DFT results

MgAg2Zn (Fm-3m) | r²SCAN + spin-orbit coupling (remark: not checked against measurements) | λ: 0.323 | transport e-ph coupling strength λ_tr: 0.333 | logarithmically averaged phonon energy ħω_log: 10.6 meV
D019 MoIr3 | RPBE (remark: not checked against measurements) | λ: 0.395 | λ_tr (∥ a): 0.398 | transport electron-phonon coupling constant λ_tr along c: 0.411 | logarithmically averaged phonon energy ħω_log: 17.9 meV
C15 Al2Lu | r²SCAN + spin-orbit coupling (remark: not checked against measurements) | λ: 0.348 | transport e-ph coupling strength λ_tr: 0.359 | logarithmically averaged phonon energy ħω_log: 19.8 meV
Li2AgAl (F-43m) | r²SCAN + spin-orbit coupling (remark: not checked against measurements) | λ: 0.371 | transport e-ph coupling strength λ_tr: 0.375 | logarithmically averaged phonon energy ħω_log: 19.5 meV
D022 niobium trialuminide (I4/mmm), Strukturbericht D0_22 | r²SCAN + spin-orbit coupling (remark: not checked against measurements) | λ: 0.0812 | λ_tr (∥ a): 0.0740 | transport electron-phonon coupling constant λ_tr along c: 0.0928 | logarithmically averaged phonon energy ħω_log: 32.0 meV
CuAl2-type AgIn2 | r²SCAN + spin-orbit coupling (remark: not checked against measurements) | λ: 0.822 | λ_tr (∥ a): 0.755 | transport electron-phonon coupling constant λ_tr along c: 0.792 | logarithmically averaged phonon energy ħω_log: 6.88 meV
Pd5AgP (P4/mmm) | RPBE (remark: not checked against measurements) | λ: 0.210 | λ_tr (∥ a): 0.211 | transport electron-phonon coupling constant λ_tr along c: 0.224 | logarithmically averaged phonon energy ħω_log: 13.3 meV
cubic Laves phase Al2Ca | GGA-PBEsol (remark: not checked against measurements) | λ: 0.331 | transport e-ph coupling strength λ_tr: 0.322 | logarithmically averaged phonon energy ħω_log: 24.0 meV
ZrIr (Cmcm) | r²SCAN + spin-orbit coupling (remark: not checked against measurements) | λ: 0.211 | λ_tr (∥ a): 0.234 | b-axis transport EPC constant: 0.240 | transport electron-phonon coupling constant λ_tr along c: 0.213 | logarithmically averaged phonon energy ħω_log: 12.1 meV
YNi2Si2 (I4/mmm) | r²SCAN + spin-orbit coupling (remark: not checked against measurements) | λ: 0.396 | λ_tr (∥ a): 0.457 | transport electron-phonon coupling constant λ_tr along c: 0.424 | logarithmically averaged phonon energy ħω_log: 21.0 meV
Mg2Ni3P (R-3m) | RPBE (remark: not checked against measurements) | λ: 0.363 | λ_tr (∥ a): 0.375 | transport electron-phonon coupling constant λ_tr along c: 0.460 | logarithmically averaged phonon energy ħω_log: 20.9 meV
LuPdIn (P-62m) | r²SCAN + spin-orbit coupling (remark: not checked against measurements) | λ: 0.585 | λ_tr (∥ a): 0.558 | transport electron-phonon coupling constant λ_tr along c: 0.735 | logarithmically averaged phonon energy ħω_log: 8.96 meV
purple plague (AuAl2) (Fm-3m) | r²SCAN + spin-orbit coupling (remark: not checked against measurements) | λ: 0.355 | transport e-ph coupling strength λ_tr: 0.328 | logarithmically averaged phonon energy ħω_log: 19.4 meV
V2GaC (P63/mmc) | RPBE (remark: not checked against measurements) | λ: 0.284 | λ_tr (∥ a): 0.319 | transport electron-phonon coupling constant λ_tr along c: 0.298 | logarithmically averaged phonon energy ħω_log: 29.9 meV
full-Heusler LiIrGa2 | r²SCAN + spin-orbit coupling (remark: not checked against measurements) | λ: 0.873 | transport e-ph coupling strength λ_tr: 0.861 | logarithmically averaged phonon energy ħω_log: 9.11 meV [expt.: electron–phonon coupling constant = 0.57 (polycrystal, by McMillan's formula, inverted McMillan formula from Tc and the Debye temperature)]
NiAs-type platinum monobismuthide (P6_3/mmc) | RPBE (remark: not checked against measurements) | λ: 0.515 | λ_tr (∥ a): 0.490 | transport electron-phonon coupling constant λ_tr along c: 0.540 | logarithmically averaged phonon energy ħω_log: 7.40 meV [expt.: electron–phonon coupling constant = 0.5264 (single crystal, by McMillan's formula, McMillan relation from measured Tc and calorimetric Debye temperature)]
trinickel silicide (Pm-3m) | RPBE (remark: not checked against measurements) | λ: 0.124 | transport e-ph coupling strength λ_tr: 0.158 | logarithmically averaged phonon energy ħω_log: 15.5 meV
LuOs2Si2 (I4/mmm) | GGA-PBEsol (remark: not checked against measurements) | λ: 0.358 | λ_tr (∥ a): 0.361 | transport electron-phonon coupling constant λ_tr along c: 0.392 | logarithmically averaged phonon energy ħω_log: 15.2 meV
YAu2Si2 (I4/mmm) | GGA-PBEsol (remark: not checked against measurements) | λ: 0.361 | λ_tr (∥ a): 0.388 | transport electron-phonon coupling constant λ_tr along c: 0.351 | logarithmically averaged phonon energy ħω_log: 12.8 meV
SrAu5 (P6/mmm) | RPBE (remark: not checked against measurements) | λ: 0.511 | λ_tr (∥ a): 0.531 | transport electron-phonon coupling constant λ_tr along c: 0.472 | logarithmically averaged phonon energy ħω_log: 5.56 meV
δ-AuSn | GGA-PBEsol (remark: not checked against measurements) | λ: 0.484 | λ_tr (∥ a): 0.478 | transport electron-phonon coupling constant λ_tr along c: 0.556 | logarithmically averaged phonon energy ħω_log: 6.81 meV
CrB-type calcium monosilicide | RPBE (remark: not checked against measurements) | λ: 0.263 | λ_tr (∥ a): 0.299 | b-axis transport EPC constant: 0.247 | transport electron-phonon coupling constant λ_tr along c: 0.270 | logarithmically averaged phonon energy ħω_log: 22.2 meV
CaPd2P2 (I4/mmm) | GGA-PBEsol (remark: not checked against measurements) | λ: 0.419 | λ_tr (∥ a): 0.525 | transport electron-phonon coupling constant λ_tr along c: 0.361 | logarithmically averaged phonon energy ħω_log: 15.6 meV [expt.: electron–phonon coupling constant = 0.46 (single crystal, by McMillan's formula)]
LiRhGa2 (Fm-3m) | RPBE (remark: not checked against measurements) | λ: 0.914 | transport e-ph coupling strength λ_tr: 0.936 | logarithmically averaged phonon energy ħω_log: 9.57 meV [expt.: electron–phonon coupling constant = 0.52 (polycrystal, by McMillan's formula, inverted McMillan formula from Tc and the Debye temperature)]
AlB2-type vanadium diboride | GGA-PBEsol (remark: not checked against measurements) | λ: 0.298 | λ_tr (∥ a): 0.366 | transport electron-phonon coupling constant λ_tr along c: 0.362 | logarithmically averaged phonon energy ħω_log: 44.1 meV
D8m pentamolybdenum trisilicide | GGA-PBEsol (remark: not checked against measurements) | λ: 0.492 | λ_tr (∥ a): 0.466 | transport electron-phonon coupling constant λ_tr along c: 0.490 | logarithmically averaged phonon energy ħω_log: 22.3 meV
Zr4Al3 (P6/mmm) | r²SCAN (remark: not checked against measurements) | λ: 0.300 | λ_tr (∥ a): 0.296 | transport electron-phonon coupling constant λ_tr along c: 0.336 | logarithmically averaged phonon energy ħω_log: 19.9 meV
LiRuGa2 (Fm-3m) | r²SCAN (remark: not checked against measurements) | λ: 0.841 | transport e-ph coupling strength λ_tr: 0.909 | logarithmically averaged phonon energy ħω_log: 9.41 meV
L12 ScGa3 | GGA-PBEsol (remark: not checked against measurements) | λ: 0.565 | transport e-ph coupling strength λ_tr: 0.566 | logarithmically averaged phonon energy ħω_log: 16.8 meV [expt.: electron–phonon coupling constant = 0.45 (by McMillan's formula, inverted McMillan formula from Tc and the Debye temperature)]
face-centered cubic gold | RPBE (remark: not checked against measurements) | λ: 0.218 | transport e-ph coupling strength λ_tr: 0.214 | logarithmically averaged phonon energy ħω_log: 8.09 meV [expt.: electron–phonon coupling constant = 0.13 (femtosecond pump-probe reflectivity)]
fluorite-type cobalt disilicide (Fm-3m) | GGA-PBEsol (remark: not checked against measurements) | λ: 0.381 | transport e-ph coupling strength λ_tr: 0.365 | logarithmically averaged phonon energy ħω_log: 26.4 meV
epsilon-Ti2N (P42/mnm) | GGA-PBEsol (remark: not checked against measurements) | λ: 0.312 | λ_tr (∥ a): 0.335 | transport electron-phonon coupling constant λ_tr along c: 0.317 | logarithmically averaged phonon energy ħω_log: 33.5 meV